Simulation summary

| Crystal | Symmetry | System | Functional | Remark | Result | experimental value |
|---|---|---|---|---|---|---|
| Na3MoO4Cl | P4/nmm | on the r2SCAN structure | DD-RSH-CAM with spin-orbit coupling | - | calculated band gap 8.47 eV | - |
| AsSeI | P21/c, no. 14 | - | r²SCAN+D4 | - | calculated band gap 1.65 eV | - |
| gallium phosphide GaP | - | - | vdW-DF2 | - | elastic constant C33 106 GPa; elastic constant C44 57.1 GPa; elastic constant C66 57.1 GPa | C44 70.33 GPa (single crystal, 300 K) |
| tongbaite (Cr3C2) | - | - | OFR2 | - | lattice constant a 5.453 Å; lattice constant b 2.781 Å; lattice constant c 11.377 Å | a = 5.533, b = 2.829, c = 11.472 Å (diffraction, on the paper's own axes) |
| NaCl-type LiBr | - | - | vdW-DF-cx | - | TO phonon at Γ 189 cm⁻¹ | zone-centre TO phonon 170.9 cm⁻¹ (300 K) |
| villiaumite (NaF) | - | - | revPBE+D3 | of the electrons alone, at long wavelengths | refractive index 1.36; birefringence 0.000 | refractive index 1.3319 (at 405 nm) |
| rock-salt HfN | - | - | PBE0 | - | elastic constant C33 626 GPa; elastic constant C44 129 GPa; elastic constant C66 129 GPa | C44 150 GPa (295 K, neutron scattering) |
| M-type hexaferrite PbFe12O19 | - | - | PBEsol | - | lattice constant a 5.581 Å; lattice constant c 21.910 Å | a = 5.889, c = 23.11 Å (magnetoplumbite) |